Simulation summary

1. HfTiRu2 (Fm-3m, No. 225): mBEEF (remark: doubtful) average electron speed at the Fermi level 5.534 10⁵ m/s
2. CaMg2Pt3 (P4/mmm, No. 123): rMS-RPBEl density of states N(E) averaged over approximately EF ± 0.2 eV 0.296 states/eV per atom
3. Y3As2Bi (P-3m1, No. 164), ε_biax = +1.6% in the (0001) plane, all other strains zero: r²SCAN mean nearest-neighbour distance 2.990 Å, minimum distance from Bi to its nearest neighbors 3.151 Å, d_max from Bi to its first coordination shell 3.151 Å
4. Ca2MgNSb (P4/mmm, No. 123): LDA (remark: without LO-TO splitting) highest optical phonon frequency at Γ 473 cm⁻¹
5. CdAlSbTe (R3m, No. 160): PBEsol computed Eg 0.94 eV
6. half-Heusler VFeSb, +0.5% [001] uniaxial strain: GW (G₀W₀@PBEsol) computed Eg 0.44 eV
7. Ce3Tl3Se2STe3 (Cm, No. 8): r²SCAN (remark: doubtful: the cell isn't fully relaxed) net magnetization 0.25 μB/atom
8. CoGe2 (Cmce, No. 64), +1.5% biaxial strain parallel to (001): WC density of states N(E) averaged over approximately EF ± 0.4 eV 0.478 states/eV per atom
9. Zr2TiPt3GeSi2 (Imm2, No. 44): r²SCAN d_max from Ti to its first coordination shell 2.553 Å
10. 4H-SiC (P63mc, No. 186), at a pressure of 5 GPa: HSE12s computed Eg 3.17 eV; vs measured: SiC (4H polytype, P63mc) at ambient pressure: band gap = 3.26 eV
11. K2MgH3F (Immm), +1% biaxial strain in the (001) plane: r²SCAN+D3(BJ) average volume per atom 15.3 Å3/atom
12. Ti2Pt2S7Te (Cm, No. 8): MACE-MPA-0+D3(BJ) (machine-learned potential) average volume per atom 19.6 Å3/atom
13. WVGeSi3 (Amm2): PET-MAD-S 1.6 (machine-learned potential) average volume per atom 13.4 Å3/atom
14. NbCuRhAl (P4mm): HISS+SOC density of states N(E) averaged over approximately EF ± 0.2 eV 0.442 states/eV per atom, average electron speed at the Fermi level 5.029 10⁵ m/s
15. Nb2WB6 (R-3m, No. 166): PBEsol density of states N(E) averaged over approximately EF ± 0.4 eV 0.385 states/eV per atom, Hill-averaged shear modulus GH 192.7 GPa, Hill-averaged Young's modulus 479.8 GPa, largest normal-mode wavenumber at the simulation cell's Brillouin-zone center 832.8 cm⁻¹, Poisson's ratio νH in the Hill approximation 0.245, aggregate compressional wave velocity VP 7.974 km/s
16. P2O2Se (I4/mmm, No. 139): HSE06 density of states N(E) averaged over approximately EF ± 0.2 eV 0.074 states/eV per atom
17. L12 Ni3Pd: RPA@PBEsol (remark: doubtful: it includes the strain energy of another functional's geometry) E_form -0.01 eV per atom
18. RuCuAl4 (R-3m, No. 166): PET-MAD-S 1.6 (machine-learned potential) lowest zone-center optical phonon frequency (negative if imaginary) 99.98 cm⁻¹
19. MgScPt (I4mm, No. 107): LDA density of states N(E) averaged over approximately EF ± 0.2 eV 0.362 states/eV per atom, average electron speed at the Fermi level 4.793 10⁵ m/s
20. V4I3Br5 (Cm): BEEF-vdW (remark: not the ground state) average volume per atom 31.1 Å3/atom
21. Mo2InGaO6 (Pm): PBEsol E_form -1.48 eV per atom
22. Cd2ZnTe3 (P3m1, No. 156): r²SCAN (remark: without LO-TO splitting) highest optical phonon frequency at Γ 178 cm⁻¹
23. CoNi3 (I4/mmm, No. 139): r²SCAN lowest zone-center optical phonon frequency (negative if imaginary) 203.3 cm⁻¹
24. MgO, shear strain of +3% between the [001] and [110] directions: HSE06 computed minimum direct band gap 6.421 eV; vs measured: unstrained MgO (rock salt, Fm-3m): band gap = 7.7 eV